Experimentally, NiSi (Pnma) has a = 5.15, b = 3.35, c = 5.6 Å (powder, X-ray diffraction, on the paper's own axes) and a density of 5.86 g/cm³ (B31 (MnP type)). According to DFT-PBEsol, MnP-type NiSi (space group Pnma) has a unit cell dimension a of 5.081 Å, a b of 3.376 Å, a unit-cell parameter c of 5.506 Å, a ρ of 6.103 g/cc, an average nearest-neighbour interatomic distance of 2.264 Å and a minimum distance between any two atoms of 2.264 Å.
According to DFT-PBE, AgSe (space group #216) has a unit cell dimension a of 5.965 Å, a ρ of 5.846 g/cc, an average nearest-neighbour interatomic distance of 2.583 Å and a minimum distance between any two atoms of 2.583 Å.
At the DFT-PBE level, a Cu-for-Cd substitution (site 2 of 3) in ordered Hg0.5Cd0.5S (space group #8) (on 1 of 9 sublattice sites) shows a unit cell dimension a of 15.47 Å, a b of 4.188 Å, a unit-cell parameter c of 9.952 Å, an average distance from the dopant site to its 4 nearest neighbors of 2.336 Å and a change in average atomic volume of -2.169 %.
According to DFT-PBEsol, Sb substituting for Te in alpha-GeTe (space group R3m) (1 in 16) has a unit cell dimension a of 4.142 Å, a unit-cell parameter c of 10.45 Å, an average distance from the dopant site to its 6 nearest neighbors of 2.898 Å and a change in average atomic volume of -1.312 %.
According to DFT-PBEsol, a P-for-Si substitution (site 1 of 5) in SnSi5C6 (space group #6) (on 1 of 10 sublattice sites) has a unit cell dimension a of 5.473 Å, a b of 3.147 Å, a unit-cell parameter c of 7.720 Å, an average distance from the dopant site to its 4 nearest neighbors of 1.849 Å and a change in average atomic volume of -0.938 %.
At the DFT-PBE level, a Pb-for-Ti substitution in lithium niobate-type TiFeO3 (on 1 of 8 sublattice sites) shows a unit cell dimension a of 5.160 Å, a unit-cell parameter c of 14.22 Å, an average distance from the dopant site to its 6 nearest neighbors of 2.418 Å and a change in average atomic volume of 4.745 %.
At the DFT-PBEsol level, ZnHg5Te6 (space group #1) shows a unit cell dimension a of 4.549 Å, a b of 7.652 Å, a unit-cell parameter c of 10.93 Å, a ρ of 8.680 g/cc, an average nearest-neighbour interatomic distance of 2.709 Å and an avg. distance from Zn to its 4 NNs of 2.682 Å.
Measurements on Ga2O3 (C2/m) find a = 12.21, b = 3.04, c = 5.8 Å (monoclinic beta, on the paper's own axes) and a density of 5.88 g/cm³ (beta). According to DFT-PBE, β-Ga2O3 (space group #12) has a unit cell dimension a of 12.45 Å, a b of 3.083 Å, a unit-cell parameter c of 5.877 Å, a ρ of 5.681 g/cc, an average nearest-neighbour interatomic distance of 1.888 Å and a conventional unit cell angle β of 103.7 degrees.
At the DFT-r2SCAN level, a Pb-for-Cr substitution in CdCr2Se4 (space group #141) (on 1 of 8 sublattice sites) shows a unit cell dimension a of 7.739 Å, a unit-cell parameter c of 10.91 Å, an average distance from the dopant site to its 6 nearest neighbors of 2.866 Å and a change in average atomic volume of 3.443 %.
At the DFT-PBE level, BiFeO2S (space group #99) shows a unit cell dimension a of 3.814 Å and a unit-cell parameter c of 5.670 Å.
At the PBE+D3(BJ) level, a Se-for-Cl substitution in HfZrBr3Cl3 (space group #157) (dopant: Se, 16.7%) shows a unit cell dimension a of 6.594 Å, a unit-cell parameter c of 6.154 Å, an average distance from the dopant site to its 2 nearest neighbors of 2.550 Å and a change in average atomic volume of 1.117 %.
According to DFT-PBEsol, a Ge-for-As substitution in TlBPAs (space group #160) (dopant: Ge, 7.69%) has a unit cell dimension a of 3.734 Å, a unit-cell parameter c of 19.50 Å, an average distance from the dopant site to its 3 nearest neighbors of 2.218 Å and a change in average atomic volume of -0.460 %.
According to DFT-PBE, ordered Al0.5In1.5O3 (space group #146) has a unit cell dimension a of 5.392 Å, a unit-cell parameter c of 14.26 Å, a ρ of 6.485 g/cc, an average nearest-neighbour interatomic distance of 2.017 Å and an avg. distance from In to its 6 NNs of 2.219 Å.
At the DFT-PBEsol level, PdPtTe2 (space group #47) shows a unit cell dimension a of 3.954 Å, a b of 3.966 Å and a unit-cell parameter c of 6.713 Å.
At the DFT-PBEsol level, Si2CGe (space group R3m) shows a unit cell dimension a of 3.406 Å, a unit-cell parameter c of 35.57 Å, a ρ of 3.926 g/cc, an average nearest-neighbour interatomic distance of 2.054 Å and a minimum distance between any two atoms of 1.888 Å.
At the r²SCAN+D3(BJ) level, a Cl-for-O substitution (next to 1 Cd and 3 Sn) in CdSn2O3 (space group #12) (on 1 of 18 sublattice sites) shows a unit cell dimension a of 10.08 Å, a b of 5.499 Å, a unit-cell parameter c of 8.756 Å, an average distance from the dopant site to its 4 nearest neighbors of 2.830 Å and a change in average atomic volume of 3.624 %.
When ZnS (P63mc) is measured, a = 3.81, c = 6.23 Å (wurtzite). According to DFT-PBE, hexagonal ZnS has a unit cell dimension a of 3.846 Å and a unit-cell parameter c of 6.307 Å.
In experiments on ScPO4 (I41/amd), a = 6.589, c = 5.806 Å (pretulite) and the density is 3.71 g/cm³ (pretulite, calculated from X-ray cell). According to DFT-PBE, xenotime-type ScPO4 has a unit cell dimension a of 6.670 Å, a unit-cell parameter c of 5.830 Å, a ρ of 3.584 g/cc, an average nearest-neighbour interatomic distance of 1.658 Å and a minimum distance between any two atoms of 1.551 Å.
According to DFT-PBE, RuCu2Al6 (space group #164) has a unit cell dimension a of 4.072 Å and a unit-cell parameter c of 10.34 Å.
At the DFT-PBE level, GaTaC2 (space group #160) shows a unit cell dimension a of 3.441 Å and a unit-cell parameter c of 16.24 Å.
As measured, RuSb2 (Pnnm) has a = 5.951, b = 6.674, c = 3.179 Å (diffraction, on the paper's own axes) and a density of 9.063 g/cm³ (loellingite, 298 K). According to DFT-PBEsol, marcasite-type RuSb2 (space group #58) has a unit cell dimension a of 5.955 Å, a b of 6.663 Å, a unit-cell parameter c of 3.175 Å, a ρ of 9.084 g/cc, an average nearest-neighbour interatomic distance of 2.615 Å and a minimum distance between any two atoms of 2.615 Å.
According to DFT-PBE, Ga2SbAs (space group P3m1) has a unit cell dimension a of 4.239 Å and a unit-cell parameter c of 20.73 Å.
According to DFT-PBEsol, a F-for-O substitution (site 2 of 2) in NaLiNb2O6 (space group #146) (dopant: F, 8.33%) has a unit cell dimension a of 5.264 Å, a unit-cell parameter c of 14.93 Å, a mean distance between the dopant and the closest atom of 2.160 Å and a change in average atomic volume of 0.857 %.
At the DFT-PBE level, a Pb-for-Al substitution in CdInAlO4 (space group #160) (on 1 of 4 sublattice sites) shows a unit cell dimension a of 3.435 Å, a unit-cell parameter c of 27.60 Å, an average distance from the dopant site to its 5 nearest neighbors of 2.232 Å and a change in average atomic volume of 5.702 %.
According to DFT-PBE, a Ga-for-Si substitution (site 1 of 2) in ordered Ge0.5Si2.5N4 (space group #82) (on 1 of 10 sublattice sites) has a unit cell dimension a of 6.594 Å, a unit-cell parameter c of 6.615 Å, an average distance from the dopant site to its 4 nearest neighbors of 1.919 Å and a change in average atomic volume of 2.246 %.
At the PBE+D3(BJ) level, a P-for-S substitution (next to 3 W) in ordered W0.5Mo0.5S2 (space group #187) (on 1 of 16 sublattice sites) shows a unit cell dimension a of 3.162 Å, a unit-cell parameter c of 11.90 Å, an average distance from the dopant site to its 3 nearest neighbors of 2.417 Å and a change in average atomic volume of -0.945 %.
At the DFT-r2SCAN level, Cd3Se2Te (space group #186) shows a unit cell dimension a of 4.441 Å, a unit-cell parameter c of 21.76 Å, a ρ of 5.565 g/cc, an average nearest-neighbour interatomic distance of 2.687 Å and a minimum distance between any two atoms of 2.657 Å.
According to r²SCAN+D3(BJ), BiSb5Te9 (space group #8) has a unit cell dimension a of 20.85 Å, a b of 4.296 Å, a unit-cell parameter c of 14.35 Å, a ρ of 6.569 g/cc, an average nearest-neighbour interatomic distance of 3.029 Å and a conventional unit cell angle β of 129.4 degrees.
According to DFT-PBE, a Bi-for-Ti substitution in TiHfCN (space group #123) (on 1 of 8 sublattice sites) has a unit cell dimension a of 3.177 Å, a unit-cell parameter c of 4.551 Å, an average distance from the dopant site to its 6 nearest neighbors of 2.396 Å and a change in average atomic volume of 3.853 %.
According to PBE+D3(BJ), a Bi-for-Te substitution in Mo2SSe2Te (space group #156) ((0001)-oriented, in-plane biaxial strain of +1.6%, 1 of 4 sites doped) has a unit cell dimension a of 3.349 Å, a unit-cell parameter c of 12.76 Å, an average distance from the dopant site to its 3 nearest neighbors of 2.874 Å and a change in average atomic volume of 0.335 %.
According to DFT-PBEsol, a N-for-O substitution (site 1 of 2) in GaAlO3 (space group #155) (on 1 of 24 sublattice sites) has a unit cell dimension a of 4.909 Å, a unit-cell parameter c of 13.23 Å, an average distance from the dopant site to its 4 nearest neighbors of 1.978 Å and a change in average atomic volume of 0.550 %.
At the PBE+D3(BJ) level, a P-for-Se substitution (site 1 of 2) in W3MoS4Se4 (space group #187) (dopant: P, 25%) shows a unit cell dimension a of 3.202 Å, a unit-cell parameter c of 24.52 Å, an average distance from the dopant site to its 3 nearest neighbors of 2.417 Å and a change in average atomic volume of -1.999 %.